When rhombohedral GdZnPO [R-3m] (uniaxial [1-100] strain of -0.5%) is calculated with PBE, the largest spin moment on one atom is 6.876 μB.
When delafossite LaCuO2 [R-3m] (+0.75% biaxial strain in the (0001) plane) is calculated with PBE, the strain normal to the (0001) plane is -0.550 %.
When trigonal Au-Ga compound AuGa [P3m1] is calculated with revTPSS, the density of states within about 0.4 eV of the Fermi level is 0.318 states/eV per atom.
We ran r2SCAN on monoclinic Ta-W-Mo compound TaW2Mo2 [C2/m] and found that its calculated band gap is 0.00 eV.
We ran PET-OMat-S (machine-learned potential) on trigonal TiHfNbN3 (titanium hafnium niobium nitride) [P3m1] and found that its volume is 10.8 Å³ per atom.
We ran PBEsol on orthorhombic PtPd2Co3Si3 (platinum palladium cobalt silicide) [Amm2] and found that its formation energy is -0.54 eV per atom.
When monoclinic Ge3SiO8 [P2/m] is calculated with r2SCAN, the volume is 8.9 Å³ per atom.
When Ti3W9Al4 [C2] (+0.8% biaxial strain in the (001) plane) is calculated with MACE-MPA-0 (machine-learned potential), the volume is 15.8 Å³ per atom.
We ran PBE on trigonal lanthanum aluminate [P3m1] and found that its volume is 13.9 Å³ per atom. Measurements on LaAlO3 (Pm-3m) find a volume of 11.08 Å³/atom (diffraction).
We ran PBEsol on cubic Co-Fe compound Co3Fe [Pm-3m] (lattice fixed to that of Pt3Fe) and found that its elastic constant C44 is 39.52 GPa, its largest spin moment on one atom is 2.901 μB, its Poisson's ratio (Hill average) is 0.170, its longitudinal speed of sound in a polycrystal is 3.240 km/s, its transverse speed of sound in a polycrystal is 2.044 km/s and its elastic Debye temperature is 275.7 K.
When monoclinic FeCoGeSi [P21] (+1% (001) biaxial strain) is calculated with PBE, the volume is 11.9 Å³ per atom.
When orthorhombic PtCoNi2B2 (platinum cobalt nickel boride) [Fmm2] is calculated with MACE-MPA-0 (machine-learned potential), the bulk modulus is 259 GPa.
When Hf2RuN3 [I4/mmm] is calculated with PBE, the density of states within about 0.2 eV of the Fermi level is 0.355 states/eV per atom.
When orthorhombic Pb3Si5 (lead silicide) [Pmm2] (+2% (001) biaxial strain) is calculated with r2SCAN (remark: doubtful), the energy relative to the unstrained cell is 5.366 meV/atom.
When orthorhombic CdZn4SSe4 [Imm2] is calculated with r2SCAN, the longest distance from Zn to its first shell of neighbours is 2.468 Å.
We ran PBE on a two-dimensional (2D) nanosheet of indium monotelluride and found that its calculated smallest direct gap is 1.421 eV.
When Mn2PdPtNi4 [Pmm2] is calculated with PBEsol, the density of states within about 0.2 eV of the Fermi level is 1.032 states/eV per atom, the spin polarisation near the Fermi level is 10.69 % and the largest spin moment on one atom is 3.439 μB.
We ran Stillinger-Weber (force field) on monoclinic Cd8S4Se3Te [Pm] and found that its lowest optical phonon at the zone centre (negative if imaginary) is 51.44 cm⁻¹.
We ran PBE on orthorhombic Mo-W compound MoW [Cmm2] and found that its volume is 16.0 Å³ per atom.
We ran PET-MAD-S 1.6 (machine-learned potential) on rhombohedral SnPbSSe [R3m] (remark: without LO-TO splitting) and found that its highest zone-center phonon frequency is 177 cm⁻¹.
When monoclinic Ta4NbHfC4 (tantalum niobium hafnium carbide) [C2/m] is calculated with PBE, the formation energy is -0.73 eV per atom.
We ran PET-OMAD-S (machine-learned potential) on NbSiC2 [P63mc] (at 10 GPa) (remark: without LO-TO splitting) and found that its highest zone-center phonon frequency is 772 cm⁻¹.
We ran PBEsol on hexagonal K5NaSe3 (potassium sodium selenide) [P-62m] and found that its mean electron effective mass is 0.25 electron masses.
We ran r2SCAN on cubic Zr3SiO8 [P-43m] (uniaxial [110] strain of +3.6%) and found that its energy relative to the unstrained cell is 10.21 meV/atom and its uniaxial stress, positive in tension is 8.444 GPa.